Calculated properties

r²SCAN gives the cubic LaPdBi(100) surface (space group #216) an E_vac − E_VBM of 3.58 eV.
GGA-PBE predicts that the (100) surface of Ba4Bi3 (space group I-43d) has an E_vac − E_VBM of 2.54 eV.
r2SCAN+rVV10 predicts that the (100) surface of HfSeS (space group F-43m) has an E_vac − E_VBM of 5.83 eV.
r²SCAN predicts that the orthorhombic IrB3S3(100) surface (space group #36) has an E_vac − E_VBM of 5.77 eV.
r2SCAN+rVV10 predicts that the monoclinic Pb3O2I2(001) surface (space group #12) has an E_vac − E_VBM of 5.73 eV.
optB86b-vdW predicts that the hexagonal BiTaBr6(11-21) surface (space group #187) has an E_vac − E_VBM of 4.64 eV.
r²SCAN predicts that the (100) surface of LiRhO2 (space group Fd-3m) has an E_vac − E_VBM of 4.13 eV.
r2SCAN+rVV10 gives the tetragonal LiBeP(001) surface (space group #129) an E_vac − E_VBM of 3.22 eV.
r²SCAN gives the A-type dipraseodymium trioxide(0001) surface (remark: 4f levels left out) an E_vac − E_VBM of 5.96 eV.
When the (110) surface of InP (F-43m) is measured, the ionisation energy is 5.85 eV ((110) face, photoemission). r2SCAN+rVV10 predicts that the (110) surface of indium monophosphide (InP) has an E_vac − E_VBM of 5.41 eV.
r2SCAN+rVV10 gives the hexagonal Ca3CrN3H(10-10) surface (space group #176) (no spin) an E_vac − E_VBM of 4.33 eV.
r2SCAN+rVV10 gives the (100) surface of BiSF (space group P21/m) an E_vac − E_VBM of 5.97 eV.
r2SCAN+rVV10 gives the cubic Yb2RuH6(111) surface (space group #225) an E_vac − E_VBM of 1.77 eV.
r2SCAN+rVV10 gives the orthorhombic Ba2AuO2Br(011) surface (space group #71) an E_vac − E_VBM of 4.26 eV.
r2SCAN+rVV10 gives the (10-1) surface of LiAgO2 (space group C2/m) an E_vac − E_VBM of 6.32 eV.
r2SCAN+rVV10 predicts that the (010) surface of ScNbN2Br2 (space group P2/c) has an E_vac − E_VBM of 6.81 eV.
r²SCAN predicts that the marcasite ferrous disulfide(101) surface (no spin) has an E_vac − E_VBM of 4.95 eV.
r2SCAN+D4 predicts that the tetragonal CuKrBr(001) surface (space group #129) has an E_vac − E_VBM of 5.33 eV.
r2SCAN+rVV10 predicts that the tetragonal YSbS(110) surface (space group #139) has an E_vac − E_VBM of 4.18 eV.
r2SCAN+rVV10 gives the monoclinic MgW2S7(001) surface (space group #5) an E_vac − E_VBM of 6.88 eV.
r2SCAN+rVV10 predicts that the (100) surface of Pb2TeO5 (space group C2/c) has an E_vac − E_VBM of 5.95 eV.
r2SCAN+rVV10 gives the orthorhombic Cs2SnO2(001) surface (space group #62) an E_vac − E_VBM of 2.16 eV.
r2SCAN+rVV10 gives the tetragonal ZnGa2Sn2S8(001) surface (space group #81) an E_vac − E_VBM of 6.34 eV.
r2SCAN+rVV10 gives the (11-1) surface of AlSbO4 (space group P2/c) an E_vac − E_VBM of 7.45 eV.